rhombohedral germanium monotelluride by r2SCAN → cell parameter a 4.187 angstrom, lattice parameter c 11.01 angstrom, ρ 5.965 g/cm3, mean nearest-neighbour (NN) spacing 2.816 angstrom, shortest center-to-vertex distance in the Ge coordination polyhedron 2.816 angstrom, d_max from Ge to its first coordination shell 3.287 angstrom [experimental value: a = 4.156, c = 10.663 Å (rhombohedral, hexagonal axes), density = 6.19 g/cm³ (rhombohedral)]
ZnBeSTe [No. 160] by PET-OMat-S (machine-learned potential) → volume per atom 21.7 Å3/atom
GaAlN2 [P3m1] by PBEsol on HSE06 bands with spin–orbit coupling → basal-plane μp at 300 K 50.28 cm² V⁻¹ s⁻¹, hole drift mobility μp (∥ c, T = 300 K) 20.60 cm² V⁻¹ s⁻¹, mean in-plane hole mobility at 300 K (plane of strain) 50.28 cm² V⁻¹ s⁻¹, mobility of holes along the normal to the strained plane at T = 300 K 20.60 cm² V⁻¹ s⁻¹ [experimental value: Al0.5Ga0.5N (alloy, wurtzite, P63mc): hole mobility = 2.7 cm²/(V s) (film, 2.2e+17 carriers per cm³, p-type, Mg-doped, on AlN/sapphire template)]
NaTl-type ZnLi by PBE+D4 → E_form -0.19 eV/atom
niobium iron antimonide [No. 216], pressure: 3 GPa by PBEsol → cell parameter a 5.857 angstrom, ρ 8.943 g/cm3, mean nearest-neighbour (NN) spacing 2.536 angstrom, shortest center-to-vertex distance in the Sb coordination polyhedron 2.536 angstrom, d_max from Sb to its first coordination shell 2.536 angstrom, dilatation ΔV/V -1.549 % [experimental value: NbFeSb (F-43m) at ambient pressure: a = 5.956 Å (300 K, powder XRD)]
SnSi₃ [No. 115] by PET-OMAD-S (machine-learned potential) → GH 35.34 GPa, Young's modulus (Voigt–Reuss–Hill average) 90.96 GPa, largest normal-mode wavenumber at the simulation cell's Brillouin-zone center 452.4 1/cm, mixing enthalpy (reference states: Sn and Si, both in space group Fd-3m) 110.4 meV per atom, Poisson's ratio νH in the Hill approximation 0.287, longitudinal wave speed cL in a polycrystal 5.707 km/s
B₂AsSb [No. 160], +1.5% [0001] uniaxial strain, lateral dimensions fixed by RPBE → calculated Eg 0.73 eV
GaScYN₃ [No. 156] by PBEsol → E_form -1.30 eV/atom
SbCuS₂ [No. 156] by HSE06 → calculated Eg 0.85 eV [experimental value: SbCuS2 (Pnma): band gap = 1.4 eV (powder, diffuse reflectance)]
tetragonal strontium dicarbide, +1% axial strain in the [110] direction by PBEsol → E_strain 0.439 meV per atom, axial stress under uniaxial loading (tensile positive) 0.921 GPa
Mo₂WTa [No. 225] by EAM (force field) → bulk modulus K 254 GPa
W2AgPt [Pmm2] by r2SCAN → E_form 0.27 eV/atom